[r2SCAN+rVV10] BaCaZnSe3 in Cmcm, #63: hole effective mass along the a axis = 0.54 m_0, hole effective mass along b = 1.1 m_0, hole effective mass along the c axis = 1.3 m_0
[r2SCAN+rVV10] C30H22 in P-1: shortest C–H distance = 1.08 Å, shortest C–C distance = 1.39 Å
[r2SCAN+rVV10] SrLa2P in R3m: Drude plasma frequency = 1.35 eV, √⟨v_F²⟩ = 3.00 ×10⁵ m/s, figure of merit ρ0λ = 83.4 ×10⁻¹⁶ Ω m², minimum unscreened plasma frequency = 1.31 eV, plasma frequency along the direction where it is highest = 1.37 eV, ρλ product along the best axis = 82.3 ×10⁻¹⁶ Ω m²
[r²SCAN] UMn4Al8 in I4/mmm, #139: magnetization M = 0.62 μB/atom
[HSE06] CoCl2·2H2O in C2/m, #12: magnitude of the largest Co magnetic moment within atomic spheres = 2.59 μB [lab value: ordered moment = 3.3 μB (single crystal, for Co, neutron diffraction)]
[r²SCAN] RbNaIn4 in P6/mmm, #191: 400–700 nm absorption cross section per volume of a sphere in water in the small-particle limit = 13 μm²/μm³, 700–1350 nm absorption cross section per volume of a sphere in water in the small-particle limit = 3.7 μm²/μm³
[r2SCAN+U] Sr2CmMoO6 in P21/c, #14: net magnetisation = 0.00 μB per formula unit
[r²SCAN] YPtIn5 in P4/mmm: imaginary dielectric function ε2 (interband only) at 0.5 eV = 43, imaginary dielectric function ε2 (interband only) at 0.75 eV = 36, imaginary dielectric function ε2 (interband only) at 1 eV = 29, imaginary dielectric function ε2 (interband only) at 1.25 eV = 27, imaginary dielectric function ε2 (interband only) at 1.5 eV = 25, imaginary dielectric function ε2 (interband only) at 2 eV = 28